Computed values

* GaAlN₂ (P3m1, #156), (3,3) superlattice: HSE06@PBE calculated band gap 3.92 eV
* LiBiSn2O6 (R3): DFT (PBEsol) calculated band gap 2.00 eV
* BaSrTi2O6 (Fm-3m), 1 + 1 superlattice: DFT (PBEsol) calculated band gap 1.74 eV [measured: BaSrTi2O6 (alloy, Pm-3m): band gap 3.46 eV (film, optical absorption edge)]
* WTe₂, freestanding sheet, double layer, interlayer rotation 180°, Te at the W top site: rev-vdW-DF2 calculated band gap 1.02 eV
* Mg₆O₄SeS (P3̄m1, #164), (1,1) superlattice: DFT (PBEsol) calculated band gap 0.00 eV
* TiHfO₄ (I4̄m2, #119), (1,1) superlattice: AM05 calculated band gap 2.30 eV [measured: TiHfO4 (orthorhombic, Pbcn): optical gap 3.42 eV (film, annealed, indirect allowed transition, XPS Hf:Ti 0.38:0.62, optical absorption)]
* Cd₃MgS₄ (P4̄3m, #215): WC calculated band gap 1.38 eV
* SnZrSSe₃ (P3m1, #156), (1,1) superlattice: HSE06@PBE calculated band gap 1.21 eV
* PtSSe, sheet, two layers, parallel, S over Se: DFT (PBE) calculated band gap 0.86 eV
* GaSe, sheet, two layers, turned 180°, Se over a hollow: revPBE+D3(BJ) calculated band gap 1.50 eV
* TiGeO₄ (Pmma, #51), (2,2) superlattice: HSE06 hybrid DFT calculated band gap 3.79 eV
* GaBIn₂P₄ (P4̄m2, #115), (2,2) superlattice: HSE06@PBE calculated band gap 1.12 eV